Calculated properties

According to WC, LaAuInGa2 (#44) has a DOS within ~0.2 eV of E_F of 0.302 states/eV per atom.

At the GGA-PBEsol level, Ti4CuAl (P4/mmm) (+1.5% biaxial strain in the (110) plane) shows a DOS within ~0.2 eV of E_F of 0.967 states/eV per atom, an energy relative to the unstrained structure of 3.006 meV atom⁻¹ and an average of the two in-plane principal stresses (tension taken as positive) of 1.901 GPa.

According to MS-PBEl, 211 MAX phase Nb2AlC (+1.2% uniaxial strain along [11-20]) has a DOS within ~0.2 eV of E_F of 0.386 states/eV per atom.

According to r²SCAN, PdAl (Cmcm) has a DOS within ~0.2 eV of E_F of 0.352 states/eV per atom and an avg. Fermi velocity v_F of 8.249 10⁵ m/s.

According to HISS, TiRhCu2Ni2 (Imm2) has a DOS within ~0.2 eV of E_F of 0.455 states/eV per atom.

At the BEEF-vdW level, NiAgGa4 (#123) (-3% uniaxial strain along [001]) shows a DOS within ~0.2 eV of E_F of 0.396 states/eV per atom and a σ (uniaxial, tension positive) of -1.294 GPa.

According to HSE, Pd2Ge (#189) (on the lattice of Ni2Ge) (remark: doubtful: it relaxed to a cell whose proportions differ from the given one's by over 8%) has a DOS within ~0.2 eV of E_F of 0.136 states/eV per atom.

According to r²SCAN, ordered Mg0.5Hg0.5SnSe2 (#10) has a DOS within ~0.2 eV of E_F of 0.205 states/eV per atom.

According to LDA, SrMoPO2 (#123) has a DOS within ~0.2 eV of E_F of 0.329 states/eV per atom.

According to rev-vdW-DF2, ordered CuVSe1.5S1.5 (#6) (-0.75% uniaxial strain along [001]) has a DOS within ~0.2 eV of E_F of 0.589 states/eV per atom, an energy relative to the unstrained structure of 0.315 meV atom⁻¹ and a σ (uniaxial, tension positive) of -0.770 GPa.

At the GGA-PBEsol level, SrPbO3 (strontium metaplumbate) (#221) shows a DOS within ~0.2 eV of E_F of 0.248 states/eV per atom, a G_VRH of 62.23 GPa, a Young's modulus E in the Hill approximation of 159.3 GPa, an elastic tensor component C11 of 245.0 GPa, an elastic tensor component C12 of 58.43 GPa and an elastic tensor component C44 of 47.20 GPa.

At the GGA-PBEsol level, Hf2Ir2CoNiAl2 (P-4m2) (-1% uniaxial strain along [100]) shows a DOS within ~0.2 eV of E_F of 0.507 states/eV per atom, a spin polarisation near the Fermi level of 15.26 %, a highest spin magnetic moment among all atomic sites of 0.979 μ_B, an energy relative to the unstrained structure of 0.940 meV atom⁻¹ and a σ (uniaxial, tension positive) of -1.964 GPa.

At the LDA level, ScGe2 (scandium digermanide) (#63) (+3.38% shear strain between [100] and [001]) shows a DOS within ~0.2 eV of E_F of 0.411 states/eV per atom, an energy relative to the unstrained structure of 6.246 meV atom⁻¹ and a σ_shear of 3.397 GPa.

At the r²SCAN level, CoCu4Al2 (#107) shows a DOS within ~0.2 eV of E_F of 0.396 states/eV per atom, a spin polarisation near the Fermi level of -17.74 % and a highest spin magnetic moment among all atomic sites of 1.829 μ_B.

According to GGA-PBEsol, In5N2PAs2 (#44) has a DOS within ~0.2 eV of E_F of 0.040 states/eV per atom.

At the WC level, MoSe3 (Imma) shows a DOS within ~0.2 eV of E_F of 0.658 states/eV per atom.

According to r²SCAN, LaYSbBi (#160) (-2% uniaxial strain along [11-20]) has a DOS within ~0.2 eV of E_F of 0.110 states/eV per atom, an energy relative to the unstrained structure of 2.986 meV atom⁻¹ and a σ (uniaxial, tension positive) of -1.421 GPa.

At the WC level, In3Te2 (#166) (at 2 GPa) shows a DOS within ~0.2 eV of E_F of 0.336 states/eV per atom.

At the TPSS level, NiCuAl4 (P3m1) (-3% biaxial strain in the (10-10) plane) shows a DOS within ~0.2 eV of E_F of 0.332 states/eV per atom.

According to r²SCAN, BaIrO2 (#63) (-1% biaxial strain in the (010) plane) has a DOS within ~0.2 eV of E_F of 0.396 states/eV per atom, an energy relative to the unstrained structure of 1.995 meV atom⁻¹ and an average of the two in-plane principal stresses (tension taken as positive) of -1.915 GPa.

At the r²SCAN level, CoAgSb6 (#148) shows a DOS within ~0.2 eV of E_F of 0.585 states/eV per atom.

According to HSEsol, CaMgHg2Al2 (#164) has a DOS within ~0.2 eV of E_F of 0.263 states/eV per atom.

At the LDA level, ordered Sr2.5Ca0.5Cd2 (#123) (-1% biaxial strain in the (001) plane) shows a DOS within ~0.2 eV of E_F of 0.772 states/eV per atom.

According to HISS+SOC, Hf6CuTeSe (#174) has a DOS within ~0.2 eV of E_F of 0.364 states/eV per atom.

According to MS-PBEl, WZnAl2 (I4/mmm) has a DOS within ~0.2 eV of E_F of 0.078 states/eV per atom.

At the WC level, Cr3Pt (Pm-3m) shows a DOS within ~0.2 eV of E_F of 1.188 states/eV per atom and an avg. Fermi velocity v_F of 3.923 10⁵ m/s.

At the v2-sregTM level, ZrNbTa2Ge2 (P4mm) shows a DOS within ~0.2 eV of E_F of 0.436 states/eV per atom.

According to GGA-PBEsol, La2BiAs (P4/mmm) (at 1 GPa) has a DOS within ~0.2 eV of E_F of 0.120 states/eV per atom.

At the MS-B86bl level, ordered Ga0.75Al0.25P0.25Sb0.75 (#160) (+1% biaxial strain in the (0001) plane, other dimensions held) shows a DOS within ~0.2 eV of E_F of 0.037 states/eV per atom.

According to WC, FeAl (Pnma) has a DOS within ~0.2 eV of E_F of 0.696 states/eV per atom, a spin polarisation near the Fermi level of -41.11 % and a highest spin magnetic moment among all atomic sites of 1.926 μ_B. Experimentally, FeAl (Pm-3m) has an ordered moment of 0 μB (for Fe).

At the r²SCAN level, ScMnAl (#74) shows a DOS within ~0.2 eV of E_F of 0.828 states/eV per atom and a highest spin magnetic moment among all atomic sites of 3.106 μ_B.

At the sX-LDA level, IrPb2 (Fm-3m) shows a DOS within ~0.2 eV of E_F of 0.341 states/eV per atom and an avg. Fermi velocity v_F of 9.610 10⁵ m/s.